Compound & Symmetry & System & experimental value & Theory & Calculated direct band gap [eV] \\
\hline
SrSiO3 & Pna21 & - & - & HSE12s & 6.323 \\
tungstyl chloride (WO2Cl2) & Cc & - & band gap 2.8 eV (UV-vis diffuse reflectance) & HSE06 & 3.217 \\
(11-20)-oriented Ag1 Br1 O2 Sr2 surface & R-3m & 6.0 Å thick & - & HSE06 & 3.144 \\
HgTl2SnI4 & C2/m & (010) surface, 4.6 Å film & - & PBEsol & 2.202 \\
Sr4O3F2 & C2/m & - & - & PBEsol & 3.461 \\
(10-10)-oriented trigonal dilithium hexafluorozirconate surface & - & 12.9 Å thick & - & HISS & 10.23 \\
(100)-oriented Cd1 Te3 Zn2 surface & Cmc21 & 6.6 Å thick & - & r2SCAN+rVV10 & 2.681 \\
As1 Cu1 Ga2 Se2 & Cmc21 & - & - & HSE06 & 0.882 \\
cadmium(II) selenide (CdSe) & P42/mnm & - & CdSe (hexagonal, P63mc): band gap 1.7 eV & MGGAC & 1.968 \\
imiterite (Ag2HgS2) & - & (010) slab, 11.8 Å thick & - & HSE06 & 1.681 \\
In1 Sb1 Se3 & P3m1 & - & In1 Sb1 Se3 (Pnma): band gap 0.92 eV (optical measurement) & r2SCAN+D3(BJ) & 0.740 \\
LiAs & P21/c & (001) surface, 9.4 Å film & - & LDA & 1.288 \\
Na2 Se4 Si1 Zn1 & I-4 & - & - & HSE06 & 3.243 \\
(010)-oriented Cd1 Se2 Te2 Zn3 surface & Cm & 4.2 Å thick & - & HSE06 & 3.408 \\
As2 Ba2 Mg1 & Cmc21 & - & - & r2SCAN & 1.326 \\
(11-20)-oriented Ga1 In2 P1 Sb2 surface & P3m1 & 6.5 Å thick & - & WC & 0.530 \\